First-principles data

CdCl2-type CdBr2 / HSE06@PBE / calculated minimum direct energy gap: 3.962 eV; vs experiment: band gap 4.5 eV
LiBSiO4 (I-4) / HSE06@PBE / calculated minimum direct energy gap: 8.992 eV
GaB2N2P (I-4m2, No. 119) / HSE03 / calculated minimum direct energy gap: 1.640 eV
fluorite CaF2 / RPBE+D3 / calculated minimum direct energy gap: 8.083 eV; vs experiment: smallest direct gap 12.1 eV (far-UV reflectance)
zinc-blende CdS (F-43m), +1.2% uniaxial strain along [111] / GW (G0W0 from PBE) / calculated minimum direct energy gap: 1.891 eV; vs experiment: unstrained CdS (sphalerite, F-43m): band gap 2.42 eV (298 K)
Au2S (Pn-3m, No. 224), +2% equibiaxial strain in (001) / HSE06@PBE / calculated minimum direct energy gap: 2.382 eV
rock salt SrSe, -1.5% equibiaxial strain in (001) / HSE06@PBE / calculated minimum direct energy gap: 3.640 eV; vs experiment: unstrained SrSe (NaCl type, Fm-3m): smallest direct gap 4.47 eV (single crystal, 2 K, direct gap at X point)
cubic HgTe (F-43m, No. 216), external pressure of 4 GPa / PBEsol0 / calculated minimum direct energy gap: 0.360 eV; vs experiment: HgTe (zincblende, F-43m) at ambient pressure: band gap 0.0 eV (298 K, zero-gap, direct)
β-SiC, +1% equibiaxial strain in (001), other strain components zero / PBE / calculated minimum direct energy gap: 4.507 eV; vs experiment: unstrained SiC (cubic, F-43m): smallest direct gap 6.0 eV (300 K)
loellingite FeAs2, uniaxial [100] strain of +3% / GW (G0W0 from PBEsol) / calculated minimum direct energy gap: 0.571 eV
zinc blende GaAs (F-43m, No. 216) / B3LYP / calculated minimum direct energy gap: 1.470 eV; vs experiment: band gap 1.42 eV (300 K)
CaMg2Sb2 (P-3m1, No. 164), -0.5% equibiaxial strain in (0001) / HSE06 / calculated minimum direct energy gap: 2.138 eV
delafossite LaCuO2 (R-3m) / LDA / calculated minimum direct energy gap: 2.381 eV
2H-SnS2 (P-3m1), -0.5% biaxial strain in the (0001) plane / GW (G0W0 from LDA) / calculated minimum direct energy gap: 2.666 eV; vs experiment: unstrained SnS2 (P-3m1): smallest direct gap 2.88 eV (optical measurement)
GaAlPSb (Pmm2, No. 25), uniaxial [010] strain of -1.2% / HSE06 (remark: doubtful: the step to a band edge, which was taken from another method's bands, may not hold here) / calculated minimum direct energy gap: 1.044 eV
antifluorite Li2Se / PBEsol / calculated minimum direct energy gap: 3.345 eV